Benchmark for stibivanite (VSb2O5) (C2/c)

### Volume
| source | value | notes |
|---|---|---|
| r2SCAN+U | 15.14 Å³/atom | calculated |
| r2SCAN+U+rVV10 | 14.38 Å³/atom | calculated |
| r²SCAN | 15.12 Å³/atom | calculated |
| lab | 14.76 Å³/atom | diffraction |

### Density
| source | value | notes |
|---|---|---|
| r²SCAN | 5.14 g/cm³ | calculated |
| r2SCAN+U+rVV10 | 5.4 g/cm³ | calculated |
| r2SCAN+U | 5.13 g/cm³ | calculated |
| lab | 5.26 g/cm³ | stibivanite-2M, calculated from X-ray cell |
| lab | 5.12 g/cm³ | stibivanite |